First-principles data

formula; symmetry; case; measured; method; calculated band-gap energy [eV]
CdCu; P4mm, #99; -; -; r²SCAN; 0.00
Ta3V3N4; P4mm, #99; -; -; vdW-DF; 0.00
AgAl5Se8; F-43m; -; -; HSE06@PBE; 1.28
ordered W0.75Mo0.25O3; P4, #75; (001) biaxial strain, ε = -1%; -; HSE06@PBE; 2.45
Bi2Te3; R-3m, #166; (0001) biaxial strain, ε = +0.8%; unstrained Bi2Te3 (R-3m): band gap 0.13 eV (298 K); HSE06@PBE; 0.48
BiTeCl; P63mc; +1.5% biaxial strain in the (0001) plane; BiTeCl (P63mc): band gap 0.77 eV (an absorption edge that doping may raise slightly, at 5 K, by infrared transmission, on thin flakes); GW (G0W0 from PBE); 1.58
CoAl; R-3m, #166; -; CoAl (Pm-3m): band gap 0 eV (metallic, no gap); rSCAN; 0.00
InSbSeTe2; R3m, #160; -; -; r2SCAN+D3(BJ); 0.16
YNbO4; P-4m2, #115; pressurized to 12 GPa; YNbO4 (monoclinic fergusonite, C2/c) at ambient pressure: band gap 4.55 eV (powder, UV-vis diffuse reflectance); SCAN; 2.10
SnCd3Se2Te2; C2/m; on the lattice of SnGe3Se2Te2; -; PBEsol; 0.00
Bi2SeTe2; -; 2D form; -; HSEsol; 1.33
Sr2RuNbO6; P4/mmm, #123; pressurized to 4.5 GPa; -; LDA; 0.00
Sr2BiTaO6; I4/m, #87; -; -; HSE06@PBE; 3.90
K2AgInCl6; Fm-3m; -; -; LDA; 0.66
Mg2ZnS3; P-3m1, #164; -; -; PBEsol; 1.53
Hf3SiO8; Immm, #71; +1.6% [010] uniaxial strain; -; PBE; 2.72